Simulation summary

| Compound | Symmetry | System | Theory | Remark | Result | measured |
|---|---|---|---|---|---|---|
| tetragonal Mg₂SnSiN₄ | I-4 | +1% (001) biaxial strain | HSE06@PBE | - | calculated minimum direct band gap 3.673 eV | - |
| rhombohedral CoNi₃ | R-3m | - | PET-OMat-S (machine-learned potential) | - | c44 82.05 GPa; Poisson's ratio (Voigt–Reuss–Hill average) 0.289; longitudinal wave velocity of the polycrystalline aggregate 6.009 km s⁻¹; transverse elastic wave velocity in the polycrystal 3.275 km s⁻¹; Debye temperature (elastic) 492.4 K | - |
| orthorhombic GaAl₁₁ | Amm2 | - | r2SCAN | - | average DOS within approximately ±0.4 eV of the Fermi level 0.361 states/eV per atom | - |
| La2MnAlS6 | P4/mmm | - | PBE | doubtful: it includes the strain energy of another functional's geometry | E_f -1.3 eV atom⁻¹ | - |
| orthorhombic AlB₂N₃ | Cmcm | - | LDA | - | calculated minimum direct band gap 2.640 eV | - |
| AlB2-type TaB₂ | - | at the lattice parameters of MoB₂ | r2SCAN | - | average DOS within approximately ±0.2 eV of the Fermi level 0.306 states/eV per atom; average electron speed at the Fermi level 9.550 10⁵ m/s; VRH shear modulus G 227.0 GPa; E_VRH 565.7 GPa; c11 733.3 GPa; c12 174.4 GPa | unstrained TaB2 (P6/mmm): shear modulus 228 GPa (powder), Young's modulus 550 GPa |
| orthorhombic FeB₄ | - | -2.4% biaxial (100) strain at constant perpendicular cell length | PBEsol | - | average DOS within approximately ±0.2 eV of the Fermi level 0.319 states/eV per atom; strain energy per atom 21.40 meV/atom; average of the two in-plane principal stresses (tension taken as positive) -21.09 GPa | - |
| β-Si₃N₄ | - | P63/m symmetry prior to optimization | PET-OMAD-S (machine-learned potential) | - | relative total energy (I-43d phase taken as zero) -80.62 meV/atom | - |
| L12 MnPt₃ | - | - | PBEsol | - | mean atomic volume 15 A^3/atom | volume 14.80 Å³/atom (diffraction) |
| tetragonal Cu₂InAlSe₄ | I-4 | +1.5% [100] uniaxial strain | PBEsol | - | strain energy per atom 0.684 meV/atom; axial stress under uniaxial loading (tensile positive) 0.678 GPa | - |
| ZrMo3N4 | P2/m | - | r2SCAN | - | mean atomic volume 11 A^3/atom | - |
| orthorhombic B₃PAs₂ | Imm2 | +2.4% (100) biaxial strain | rev-vdW-DF2 | - | mean atomic volume 14 A^3/atom | - |
| orthorhombic PbB₂CGe | Ima2 | external pressure of 3 GPa | PBEsol | - | calculated E_gap 0.0 eV | - |
| trigonal W₃NbS₂Se₆ | P3m1 | - | optB88-vdW | - | average DOS within approximately ±0.4 eV of the Fermi level 0.208 states/eV per atom | - |
| tetragonal LuTaO₄ | I-4m2 | - | MACE-MPA-0+D3(BJ) (machine-learned potential) | - | incompressibility 175 GPa | - |
| monoclinic BAl₅P₆ | Cm | - | PET-OMAD-S (machine-learned potential) | - | VRH shear modulus G 46.67 GPa; E_VRH 119.2 GPa; Poisson's ratio (Voigt–Reuss–Hill average) 0.277; empirically predicted hardness H_V 7.047 GPa; longitudinal wave velocity of the polycrystalline aggregate 7.878 km s⁻¹; transverse elastic wave velocity in the polycrystal 4.376 km s⁻¹ | - |